DFT results

[DFT-r2SCAN] WSn₂SSe₅ (P3m1, no. 156): calculated band gap = 0.00 eV
[r²SCAN+SOC] Ag5Sn (C2), -2% biaxial strain in the (100) plane: calculated band gap = 0.00 eV
[DFT-HSE06] Bi₂CrAlO₆ (R3, no. 146): volume = 11.5 Å³/atom
[rev-vdW-DF2] 2H-InAs, [0001] axis strained uniaxially by -1.6% (remark: without LO-TO splitting): highest zone-center phonon frequency = 208 cm-1; vs experiment: InAs (P63mc): highest zone-centre phonon = 217.2 cm⁻¹ (nanostructure, 78 K, Raman scattering)
[Stillinger-Weber (force field)] ordered CdS₀.₂₅Se₀.₇₅ (Pm, no. 6), biaxial ε∥ = -1.6%, (001) plane: volume = 26.4 Å³/atom
[DFT-HSE06] Hf₂MoIn (P4/mmm, no. 123): formation energy = -0.27 eV/atom
[DFT-PBEsol] ordered NaCl₀.₅I₀.₅ (I-42d, no. 122): bulk modulus = 14 GPa
[DFT-r2SCAN] HfCuSn (P-6m2, no. 187): lattice constant a = 4.409 Å, lattice constant c = 6.547 Å, density = 10.87 g/cm³, mean distance to the nearest neighbour = 2.693 Å